Calculated properties

Hf₂SnS₃Se₃ (Cm, #8), nanosheet, 1 layer by PBE+D3(BJ) → ionization energy 5.9 eV
Al₄Te₂SeS, nanosheet by DFT (PBE) → ionization energy 5.7 eV
ordered Sb₂Se₁.₅Te₁.₅ (Pm, #6), nanosheet, 2 layers by PBE+D3(BJ) (remark: doubtful) → ionization energy 4.4 eV
titanium tin sulfide (TiSnS₄), nanosheet by r2SCAN+rVV10 → ionization energy 6.7 eV
zinc germanium nitride(112̄0) surface (R3m, #160), 9.7 Å film by DFT (PBE) → ionization energy 5.4 eV
palladium platinum fluoride (PdPtF₆) (R3̄, #148), (112̄0) face, 10.5 Å film by r2SCAN meta-GGA → ionization energy 8.3 eV
zinc silicate(0 1 0) surface (Pbam, #55), 9.4 Å film by DFT (PBEsol) → ionization energy 5.7 eV
zinc selenide(1 1 0) surface, 6.0 Å film by rev-vdW-DF2 → ionization energy 5.8 eV; vs experiment: ionisation energy = 6.82 eV ((110) face, photothreshold)
rock-salt scandium nitride(0 0 1) surface, 13.5 Å film by LAK → ionization energy 3.9 eV
zinc-blende CdS (F-43m), (110) surface, 12.4 Å film by DFT (PBE) → ionization energy 6.0 eV; vs experiment: CdS (phase not stated): ionisation energy = 6.7 eV (single crystal, (110) face, 1x1 surface)
yellow thallium iodide, nanosheet, 3 layers by rev-vdW-DF2 → ionization energy 5.3 eV; vs experiment: TlI (Cmcm): ionisation energy = 5.6 eV (photoelectric emission)
GeP, sheet by r2SCAN meta-GGA → ionization energy 5.9 eV
SnGeSb₄Te₈ (P2/m, #10), nanosheet, 2 layers by r2SCAN meta-GGA → ionization energy 4.6 eV
KYS2 (R-3m), (11-20) surface, 4.1 Å film by HSE06 hybrid DFT → ionization energy 6.0 eV
PtPBr (P3m1, #156), nanosheet, 5 layers by DFT-LDA (remark: doubtful) → ionization energy 5.1 eV
zinc oxide(101̄0) surface, 8.5 Å film by DFT-LDA → ionization energy 6.2 eV; vs experiment: ionisation energy = 8 eV ((10-10) face)